| compound | symmetry | system | experimental value | theory | remark | highest Γ-point phonon frequency [cm^-1] |
|---|---|---|---|---|---|---|
| 9R Li | #166 | - | - | PET-MAD-S 1.6 (machine-learned potential) | without LO-TO splitting | 282 |
| HfNbCN | #123 | (001) plane strained biaxially by +1.5%, remaining dimensions unchanged | - | SevenNet-0 (machine-learned potential) | without LO-TO splitting | 453 |
| Sn3Ge3N8 | Imm2 | - | - | r2SCAN+D3(BJ)-ATM | without LO-TO splitting | 848 |
| SnGeSSe | #156 | - | - | LDA | without LO-TO splitting | 269 |
| ZrTe2 | #164 | (0001) plane strained biaxially by +3%, remaining dimensions unchanged | - | LDA | without LO-TO splitting | 209 |
| Zn4S2TeSe | #115 | - | - | PET-OMat-S (machine-learned potential) | without LO-TO splitting | 295 |
| Hf3Mo2Ga3 | P63/mcm | - | - | PET-OMat-S (machine-learned potential) | without LO-TO splitting | 257 |
| SiC7 | P-43m | +2.4% biaxial strain in the (001) plane | - | MEAM (force field) | without LO-TO splitting | 1076 |
| TiSiC2 | #156 | +1.6% (11-20) biaxial strain | - | MACE-MPA-0 (machine-learned potential) | without LO-TO splitting | 633 |
| GeSiO4 | #65 | - | - | PBEsol | without LO-TO splitting | 871 |
| InGa2As3 | #156 | - | - | r2SCAN | without LO-TO splitting | 264 |
| SiGe | #164 | +1.6% (11-20) biaxial strain | Si0.5Ge0.5 (diamond-type random alloy, Fd-3m): highest zone-centre phonon = 490 cm⁻¹ (film, 300 K, Raman scattering) | BLYP | without LO-TO splitting | 439 |